Ta2Ni3S8 (Pbam): calculated and measured properties

Volume. Calculations give 18.17 Å³/atom with r2SCAN+rVV10 and 18.91 Å³/atom with r²SCAN. In the lab it is 18.10 Å³/atom (diffraction).